Simulation summary

Within PET-OMat-S (machine-learned potential), the neutral point defect V_{Pt} in ZrPtSi2 [No. 51] (32-atom cell, μ_i = μ_i(pure element)) is found to have a formation energy of 2.06 eV.
Within HSE06@PBE, the (1 0 0) surface plane of KMgBi [No. 129] (7.3 Å thin film) is found to have a theoretical band gap of 0.84 eV. Measurements on bulk KMgBi (P4/nmm) find a band gap of 0.02 eV (single crystal, 5.2 K, scanning tunnelling spectroscopy).
Within RPBE, the (1 1 1) surface plane of bcc K (7.6 Å thin film) (remark: doubtful: the k-mesh, or the interpolation on it, may be too coarse) is found to have a work function of 1.98 eV. As measured, K (Im-3m) has a work function of 2.25 eV (approximate, photoelectric threshold).
Within PBEsol, the (1 0 0) surface plane of GeSi2 [No. 12] (H-terminated 5.8 Å slab) is found to have a theoretical smallest direct gap of 1.397 eV.
In3GaP4 [P-43m] was studied in PBEsol, where its lattice constant a equals 5.763 Å.
LaTe3 [No. 63] was studied in LDA, where its formation energy equals -1.11 eV per atom.
Within mBJ, Zn3CdS2SeTe [Cm] is found to have a hole mass (harmonic mean over directions) of 0.438 m_e.
Within LDA, the (111) surface of α′-Ag3In [Pm-3m] (14.7 Å film) (remark: doubtful) is found to have a density of states within about 0.2 eV of the Fermi level of 0.452 states/eV per atom.
Within PET-OMat-S (machine-learned potential), Pt3SiGe [No. 63] is found to have a formation energy of -0.56 eV per atom.
The (1 1 0) surface plane of zinc-blende TaC (10.2 Å thin film) was studied in WC (remark: doubtful: it includes the strain energy of another functional's geometry), where its surface energy equals 2.56 J/m². In experiments on TaC (phase not stated), the mean surface energy is 1.29 J/m² (1373 K).
Within PET-MAD-S 1.6 (machine-learned potential), the (1 1 1) surface plane of delta′-LiAl3 (20.9 Å thin film) is found to have a surface energy of 0.84 J/m².
Within PBEsol, the (0 1 0) surface plane of CoNiGeSi [No. 26] (11.6 Å thin film) is found to have a work function of 4.42 eV.